Sn2S3Se (space group Imm2) by r²SCAN -> calculated VBM–CBM gap 1.04 eV
Fe-Co-Ni compound FeCoNi2 (space group No. 8), +3% (001) biaxial strain by MEAM (force field) -> strain energy per atom 16.57 meV atom⁻¹, direction-averaged in-plane stress σip (positive for tension) 7.524 GPa
2H-Si0.5Ge0.5 by GFN1-xTB (tight binding) -> GH 37.86 GPa, Hill-averaged Young's modulus 97.35 GPa, total energy with respect to the P3m1 structure 13.85 meV atom⁻¹, Voigt-Reuss-Hill Poisson ratio ν_VRH 0.285, Vickers hardness (empirical model) 5.717 GPa
Ta7TiC8 (space group Pmmm), +1.6% biaxial strain in the (001) plane by GGA-PBE -> mean atomic volume 11.4 Å³ per atom
NbWSTe3 (space group P3m1) by rev-vdW-DF2 -> density of electronic states g(E) within roughly 0.2 eV on either side of the Fermi level 0.749 states/eV per atom
PbGeSe3 (space group No. 156), +1.5% (0001) biaxial strain by rVV10 -> density of electronic states g(E) within roughly 0.2 eV on either side of the Fermi level 0.470 states/eV per atom, strain energy per atom 1.808 meV atom⁻¹, direction-averaged in-plane stress σip (positive for tension) 0.762 GPa
MnSi (manganese monosilicide) (space group No. 198), in the unit cell of MnGe by GGA-PBE -> net magnetization 0.94 Bohr magnetons per atom [experiment: unstrained MnSi (B20, P213): saturation moment per atom 0.2 μB (spontaneous moment per Mn; helimagnetic in zero field)]
ruthenium palladium nickel germanide RuPd2NiGe4 (space group No. 6) by optB86b-vdW (remark: doubtful: it includes the strain energy of another functional's geometry) -> formation energy per atom -0.35 eV per atom
ordered Ta0.25Nb0.75S2 (space group No. 156), in the unit cell of TaNb3Se8 by GGA-PBE (remark: doubtful) -> density of electronic states g(E) within roughly 0.4 eV on either side of the Fermi level 0.705 states/eV per atom
strontium niobium ruthenium oxide Sr3NbRu2O9 (space group No. 65), +1% (001) biaxial strain by MACE-MPA-0 (machine-learned potential) -> mean atomic volume 13.2 Å³ per atom
SnGe4Si (space group No. 44), (001) biaxial strain, ε∥ = +2%, ε⊥ = 0 by HSE -> calculated VBM–CBM gap 0.20 eV
KSrCO3F (space group No. 187), +1.5% [0001] uniaxial strain by r²SCAN -> lowest Γ-point phonon frequency excluding acoustic modes (imaginary reported as negative) 73.97 cm⁻¹, direction-averaged optical dielectric constant 2.239, mean long-wavelength refractive index 1.496, signed birefringence (nε − nω) -0.109 [experiment: unstrained KSrCO3F (P-6m2): size of the birefringence 0.1049 (at 1064 nm, refractive indices measured at five wavelengths)]